Calculated properties

Task: estimate the MGGAC result for V₃TiO₆ (R3m, No. 160).
Answer: density of states within about 0.4 eV of the Fermi level 0.393 states/eV per atom

Q: What does PBEsol give for a Hf_{Nb} center (next to 8 Nb) in RuNb₃ (Fm3̄m, No. 225) (1 in 24) (remark: doubtful: the k-mesh, or the interpolation on it, may be too coarse)?
A: The density of states within about 0.4 eV of the Fermi level is 0.623 states/eV per atom.

Task: estimate the TM result for ordered Sn₀.₁₂₅Ge₀.₂₅Si₀.₆₂₅ (P3m1, No. 156).
Answer: density of states within about 0.4 eV of the Fermi level 0.120 states/eV per atom

Task: estimate the LDA result for Pt substituting for Rh (site 4 of 4) in ScNb2Rh9 (P4/mmm) (11.1% Pt).
Answer: density of states within about 0.4 eV of the Fermi level 0.712 states/eV per atom

Q: What does HSE12 give for a Li_{Hf} center in HfCo₂Si₂ (I4/mmm, No. 139) (1 in 5)?
A: The density of states within about 0.4 eV of the Fermi level is 0.235 states/eV per atom.

Task: estimate the SOGGA11 result for a neutral V_{Ti} center in CuPdRhTi (Pmmm, No. 47) (32-atom cell).
Answer: density of states within about 0.4 eV of the Fermi level 0.471 states/eV per atom

Q: What does r2SCAN give for a neutral V_{Cu} center in InCu₂Ba (R3̄m, No. 166) (32-atom cell)?
A: The density of states within about 0.4 eV of the Fermi level is 0.528 states/eV per atom.

Q: What does r2SCAN give for a Zn_{Pt} center in Cu₄PtLa (F4̄3m, No. 216) (1 in 4)?
A: The density of states within about 0.4 eV of the Fermi level is 0.445 states/eV per atom.

Q: What does MS1 give for a Re_{Mn} center in Ag₃MnSe₄ (I4̄2m, No. 121) (1 in 4)?
A: The density of states within about 0.4 eV of the Fermi level is 0.450 states/eV per atom, the spin polarisation near the Fermi level is 43.73 %, the net spin moment of the cell is 8.132 μB and the largest spin moment on one atom is 3.758 μB.

Task: estimate the r2SCAN+SOC result for InSc₆Mg (P4/mmm, No. 123).
Answer: density of states within about 0.4 eV of the Fermi level 1.406 states/eV per atom

Q: What does r2SCAN give for P substituting for S (site 7 of 7) in Ta2W2S7Se (Cm) (1 in 21)?
A: The density of states within about 0.4 eV of the Fermi level is 0.307 states/eV per atom.

Q: What does r2SCAN give for a neutral V_{Rh} center in Rh₃Ca₂As (R3̄m, No. 166) (24-atom cell)?
A: The density of states within about 0.4 eV of the Fermi level is 0.472 states/eV per atom.

Task: estimate the LDA result for a Bi_{Te} center in Pt₃TeSSe₄ (P3m1, No. 156) (1 in 4).
Answer: density of states within about 0.4 eV of the Fermi level 0.276 states/eV per atom

Task: estimate the MS-B86bl result for a Cd_{Ag} center (site 3 of 6) in CuAg₂ (P3m1, No. 156) (1 in 24).
Answer: density of states within about 0.4 eV of the Fermi level 0.272 states/eV per atom

Q: What does PBEsol give for a neutral Nb_{Hf} center (site 5 of 5) in NbHf₅TiC₇ (Cm, No. 8) (42-atom cell)?
A: The density of states within about 0.4 eV of the Fermi level is 0.210 states/eV per atom.

Q: What does HISS give for V₃Ti₂C₄ (C2/m, No. 12)?
A: The density of states within about 0.4 eV of the Fermi level is 0.290 states/eV per atom.

Task: estimate the HSE06+D3(BJ) result for TaSe₂ (P6̄m2, No. 187).
Answer: density of states within about 0.4 eV of the Fermi level 0.545 states/eV per atom

Q: What does vdW-DF-cx give for a W_{Cr} center in MoCrY₂CSi₂ (Cm, No. 8) (1 in 4)?
A: The density of states within about 0.4 eV of the Fermi level is 0.401 states/eV per atom.

Task: estimate the SG4 result for an Al_{Sn} center (site 1 of 3) in Sn₄ZnPd₃La₂ (C222, No. 21) (1 in 12).
Answer: density of states within about 0.4 eV of the Fermi level 0.429 states/eV per atom

Task: estimate the PBEsol result for a neutral Ga_{Mg} center in Ga₈AgMg₂ (P4/mmm, No. 123) (33-atom cell).
Answer: density of states within about 0.4 eV of the Fermi level 0.379 states/eV per atom

Task: estimate the LDA result for a neutral Ca_{Mg} center in AuMgCa₂ (P4/mmm, No. 123) (32-atom cell).
Answer: density of states within about 0.4 eV of the Fermi level 0.718 states/eV per atom

Task: estimate the HSE06 result for a Pd_{Ir} center in IrCuLaGe₂ (I4̄m2, No. 119) (1 in 5).
Answer: density of states within about 0.4 eV of the Fermi level 0.443 states/eV per atom

Q: What does PBEsol give for a neutral V_{Ca} center in Rh₂MgCaGe₂ (C2/m, No. 12) (24-atom cell)?
A: The density of states within about 0.4 eV of the Fermi level is 0.467 states/eV per atom.

Task: estimate the vdW-DF-cx result for ordered LaCuGe₀.₅Sn₀.₅ (P6̄m2, No. 187).
Answer: density of states within about 0.4 eV of the Fermi level 0.537 states/eV per atom

Task: estimate the PBEsol result for an Al_{Sn} center (next to 6 Nb and 6 Sn) in Nb₃TiC₂Sn₂ (P3m1, No. 156) (1 in 8).
Answer: density of states within about 0.4 eV of the Fermi level 0.517 states/eV per atom

Q: What does LDA give for a neutral Sn_{Au} center in SnAuCu (F4̄3m, No. 216) (24-atom cell)?
A: The density of states within about 0.4 eV of the Fermi level is 0.364 states/eV per atom.

Q: What does r2SCAN+D3(BJ)-ATM+SOC give for a neutral Hf vacancy (site 1 of 3) in Hf5Ti2C7 (C2/m) (42-atom cell)?
A: The density of states within about 0.4 eV of the Fermi level is 0.245 states/eV per atom.

Q: What does r2SCAN give for SnPd₂Mn (Fm3̄m, No. 225)?
A: The density of states within about 0.4 eV of the Fermi level is 0.387 states/eV per atom, the spin polarisation near the Fermi level is -12.67 % and the largest spin moment on one atom is 4.300 μB.
Measurements on it find an ordered moment of 4.23 μB (for Mn, magnetic and neutron diffraction study).

Task: estimate the HSE06 result for a neutral V_{Si} center in ThSi₂ (P6/mmm, No. 191) (24-atom cell).
Answer: density of states within about 0.4 eV of the Fermi level 0.439 states/eV per atom

Q: What does r2SCAN+D3(BJ)-ATM give for a neutral Ta_{Ti} center in MoTaTi₂S₈ (Imm2, No. 44) (24-atom cell)?
A: The density of states within about 0.4 eV of the Fermi level is 0.485 states/eV per atom.

Q: What does LDA give for CuGe₂P₃ (Imm2, No. 44)?
A: The density of states within about 0.4 eV of the Fermi level is 0.117 states/eV per atom.

Task: estimate the r2SCAN result for a neutral V_{C} center (site 4 of 8) in MoTa₄Si₃C₈ (P3m1, No. 156) (48-atom cell).
Answer: density of states within about 0.4 eV of the Fermi level 0.387 states/eV per atom